Simulation summary

compound & lab value & method & result \\
\hline
monoclinic LiBO₂ & a = 5.853, b = 4.346 Å (monoclinic, infinite BO2 chains, single crystal, P2_1/c setting, single-crystal XRD, on the paper's own axes) & SCAN & lattice parameter a 5.820 Å; b 4.343 Å; length of lattice vector c 6.374 Å; lattice parameter β 115.24 degrees \\
zabuyelite (Li₂CO₃) & static permittivity 4.9 (291 K, at 200 kHz) & DFT-HSE06 & ε(0) 5 \\